DFT results

formula & symmetry & case & method & remark & result & experiment \\
\hline
Sc6NiPt3Cu6 & P-6 & at 3 GPa & r²SCAN & - & density of states within about 0.4 eV of the Fermi level 0.643 states/eV per atom & - \\
Na₂ScCrSe₄ & P2/m & spins up-up-down & v2-sregTM & - & net magnetic moment 0.1 μB per atom & - \\
Ti2Cr2C3 & R-3m & - & PET-OMat-S (machine-learned potential) & - & volume 10 Å³ per atom & - \\
monteponite (CdO) & - & +1.6% biaxial strain in the (001) plane & PBEsol & - & volume 13 Å³ per atom & unstrained CdO (Fm-3m): volume 12.94 Å³/atom (diffraction) \\
MgCd₃Se₂Te₂ & Cmm2 & - & PBEsol & - & onset of strong absorption (10 per μm) 2.375 eV; reflectance at 589 nm 26.12 %; refractive index at 589 nm 3.074; refractive index at 193 nm 1.707; extinction coefficient at 193 nm 2.262 & - \\
Mg₂CuAs₂O₈ & P1̄ & - & r²SCAN & doubtful & hole mass (harmonic mean over directions) 3.265 m_e & - \\
Sc₂Ag₂Cu₂InSn & P4̄m2 & - & PET-MAD-S 1.6 (machine-learned potential) & - & shear modulus (Hill average) 28.85 GPa; Young's modulus (Hill average) 77.99 GPa; elastic constant C11 145.7 GPa; elastic constant C12 36.74 GPa; elastic constant C13 80.27 GPa; elastic constant C33 102.6 GPa & - \\
SiO₂ & P2₁/c & - & PBEsol & - & hole mass (harmonic mean over directions) 3.270 m_e & - \\
ZrMnPd6 & P4/mmm & on the lattice of TaMnPd6 & PBEsol & - & net magnetic moment 0.5 μB per atom & - \\
InAl₅P₂As₄ & P3m1 & -1.5% biaxial strain in the (0001) plane & r²SCAN+D3(BJ) & - & onset of strong absorption (10 per μm) 3.082 eV; reflectance at 589 nm 27.86 %; refractive index at 589 nm 3.234; extinction coefficient at 589 nm 0.076; refractive index at 193 nm 1.550; extinction coefficient at 193 nm 2.842 & - \\
Ca₂LaAg₂Al₇ & R3̄m & - & HSE06 & - & theoretical band gap 0.0 eV & - \\
TaAu₅ & P4/mmm & -1.5% uniaxial strain along [100] & EAM (force field) & - & energy relative to the unstrained cell 1.523 meV/atom; uniaxial stress, positive in tension -1.955 GPa & - \\